G0W0@r2SCAN gives InSiS3 (P-31m, #162) (start: r²SCAN) a smallest direct energy gap from single-shot GW with r²SCAN orbitals and eigenvalues of 3.52 eV and a lowest direct bandgap relative to the fundamental bandgap (one-shot GW from r2SCAN) of 0.51 eV.

G0W0@r2SCAN predicts that Ca2InPN4 (P21, #4) (start: r²SCAN) has a smallest direct energy gap from single-shot GW with r²SCAN orbitals and eigenvalues of 3.20 eV and a lowest direct bandgap relative to the fundamental bandgap (one-shot GW from r2SCAN) of 0.02 eV.

G0W0@r2SCAN gives Cd3ZnS4 (P-43m, #215) (start: r²SCAN) a smallest direct energy gap from single-shot GW with r²SCAN orbitals and eigenvalues of 2.65 eV and a lowest direct bandgap relative to the fundamental bandgap (one-shot GW from r2SCAN) of 0.00 eV.

G0W0@r2SCAN gives K2PdO2 (Immm, #71) (start: r²SCAN) a smallest direct energy gap from single-shot GW with r²SCAN orbitals and eigenvalues of 3.90 eV and a lowest direct bandgap relative to the fundamental bandgap (one-shot GW from r2SCAN) of 0.22 eV.

G0W0@r2SCAN gives Zn2TeSe (R3m, #160) (start: r²SCAN) a smallest direct energy gap from single-shot GW with r²SCAN orbitals and eigenvalues of 1.80 eV and a lowest direct bandgap relative to the fundamental bandgap (one-shot GW from r2SCAN) of 0.00 eV. As measured, ZnSe0.5Te0.5 (alloy, F-43m) has a band gap of 2.12 eV.

G0W0@r2SCAN predicts that MgZnSi2P4 (I-4) (start: r²SCAN) has a smallest direct energy gap from single-shot GW with r²SCAN orbitals and eigenvalues of 2.20 eV and a lowest direct bandgap relative to the fundamental bandgap (one-shot GW from r2SCAN) of 0.00 eV.

G0W0@r2SCAN predicts that MoTe2 (molybdenum(IV) telluride) (P63/mmc, #194) (start: r²SCAN) has a smallest direct energy gap from single-shot GW with r²SCAN orbitals and eigenvalues of 1.34 eV and a lowest direct bandgap relative to the fundamental bandgap (one-shot GW from r2SCAN) of 0.54 eV. Experiment gives it a smallest direct gap of 1.06 eV (roughly, as the A exciton's energy, at an unstated temperature, by spectroscopic ellipsometry, on exfoliated multilayer flakes).

G0W0@r2SCAN predicts that CuPt-ordered GaAlAs2 (R3m, #160) (start: r²SCAN) has a smallest direct energy gap from single-shot GW with r²SCAN orbitals and eigenvalues of 1.97 eV and a lowest direct bandgap relative to the fundamental bandgap (one-shot GW from r2SCAN) of 0.00 eV.

G0W0@r2SCAN predicts that beta-Zr2N2S (start: r²SCAN) has a smallest direct energy gap from single-shot GW with r²SCAN orbitals and eigenvalues of 2.59 eV and a lowest direct bandgap relative to the fundamental bandgap (one-shot GW from r2SCAN) of 1.09 eV.

G0W0@r2SCAN gives KZrSnF7 (Pmna, #53) (start: r²SCAN) a smallest direct energy gap from single-shot GW with r²SCAN orbitals and eigenvalues of 7.58 eV and a lowest direct bandgap relative to the fundamental bandgap (one-shot GW from r2SCAN) of 0.22 eV.

G0W0@r2SCAN gives MgHgO2 (R-3m, #166) (start: r²SCAN) a smallest direct energy gap from single-shot GW with r²SCAN orbitals and eigenvalues of 4.11 eV and a lowest direct bandgap relative to the fundamental bandgap (one-shot GW from r2SCAN) of 0.50 eV.

G0W0@r2SCAN gives double perovskite Sr2AlTaO6 (Fm-3m) (start: r²SCAN) a smallest direct energy gap from single-shot GW with r²SCAN orbitals and eigenvalues of 5.97 eV and a lowest direct bandgap relative to the fundamental bandgap (one-shot GW from r2SCAN) of 0.00 eV.

G0W0@r2SCAN predicts that NdYCl3 (C2/m, #12) (start: r²SCAN) (remark: 4f levels left out) has a smallest direct energy gap from single-shot GW with r²SCAN orbitals and eigenvalues of 1.42 eV and a lowest direct bandgap relative to the fundamental bandgap (one-shot GW from r2SCAN) of 0.10 eV.

G0W0@r2SCAN predicts that Tb4O4S3 (Amm2, #38) (start: r²SCAN) (remark: 4f levels left out) has a smallest direct energy gap from single-shot GW with r²SCAN orbitals and eigenvalues of 3.80 eV and a lowest direct bandgap relative to the fundamental bandgap (one-shot GW from r2SCAN) of 0.00 eV.

G0W0@r2SCAN gives GeAsSe (Pnna, #52) (start: r²SCAN) a smallest direct energy gap from single-shot GW with r²SCAN orbitals and eigenvalues of 2.33 eV and a lowest direct bandgap relative to the fundamental bandgap (one-shot GW from r2SCAN) of 0.08 eV.

G0W0@r2SCAN gives AgGa5Se4S4 (P-42m, #111) (start: r²SCAN) a smallest direct energy gap from single-shot GW with r²SCAN orbitals and eigenvalues of 2.19 eV and a lowest direct bandgap relative to the fundamental bandgap (one-shot GW from r2SCAN) of 0.34 eV.

G0W0@r2SCAN predicts that Ca2ZnN2 (I4/mmm, #139) (start: r²SCAN) has a smallest direct energy gap from single-shot GW with r²SCAN orbitals and eigenvalues of 2.30 eV and a lowest direct bandgap relative to the fundamental bandgap (one-shot GW from r2SCAN) of 0.40 eV. Experiment gives it a smallest direct gap of 1.9 eV (crystalline Ca2ZnN2, powder).

G0W0@r2SCAN predicts that Sr2SbH (P4/nmm) (start: r²SCAN) has a smallest direct energy gap from single-shot GW with r²SCAN orbitals and eigenvalues of 2.21 eV and a lowest direct bandgap relative to the fundamental bandgap (one-shot GW from r2SCAN) of 0.30 eV.